First-principles data

ordered SnS0.25Se0.5Te0.25 (space group Cm) by PET-OMat-S (machine-learned potential) => ΔEf -0.4 eV atom⁻¹
Sn3In5Cu3Sb (space group Amm2) by PET-OMat-S (machine-learned potential) => ΔEf 0.0 eV atom⁻¹
NbBiSr2O6 (space group P4/mmm) by TPSS (remark: doubtful: it includes the strain energy of another functional's geometry) => ΔEf -2.3 eV atom⁻¹
AlGaYN3 (space group Cm), Cm order with 29% unlike pairs by r2SCAN (remark: doubtful: it includes the strain energy of another functional's geometry) => ΔEf -1.4 eV atom⁻¹
ordered Sr3Si0.5Ge0.5O (space group Imm2) by MACE-MPA-0 (machine-learned potential) => ΔEf -1.4 eV atom⁻¹
rhombohedral cadmium metastannate by TPSS (remark: doubtful: it includes the strain energy of another functional's geometry) => ΔEf -1.5 eV atom⁻¹
SnSi2 (space group I4/mmm) by r2SCAN+D3(BJ) => ΔEf 0.5 eV atom⁻¹
ordered Ba0.5Ca0.5Al4 (space group Cmmm) by PBE => ΔEf -0.2 eV atom⁻¹
VNb2Ta2N5 (space group C2/m) by PBEsol => ΔEf -1.2 eV atom⁻¹
AlB3N3As (space group Pmm2) by PBE+D3(BJ) => ΔEf -0.3 eV atom⁻¹
ordered Cd0.25Hg0.75S0.625Se0.375 (space group P3m1) by PBEsol => ΔEf -0.3 eV atom⁻¹
InNi2Sb (space group P4/mmm) by PET-OMat-S (machine-learned potential) => ΔEf 0.0 eV atom⁻¹
Ga3AlB2P6 (space group P-6m2) by r2SCAN+D3(BJ) (remark: doubtful: it includes the strain energy of another functional's geometry) => ΔEf 0.3 eV atom⁻¹
Heusler Co2FeGe (space group Fm-3m) by r2SCAN => ΔEf -0.2 eV atom⁻¹; vs experiment: formation enthalpy -46.39 kJ/mol (powder, 298 K, high-temperature direct synthesis calorimetry)
ordered Zr0.5Ti0.5N (space group P4/mmm) by r2SCAN => ΔEf -1.9 eV atom⁻¹
ordered In0.75Ga0.25Sb (space group P-43m) by PET-OMAD-S (machine-learned potential) => ΔEf -0.1 eV atom⁻¹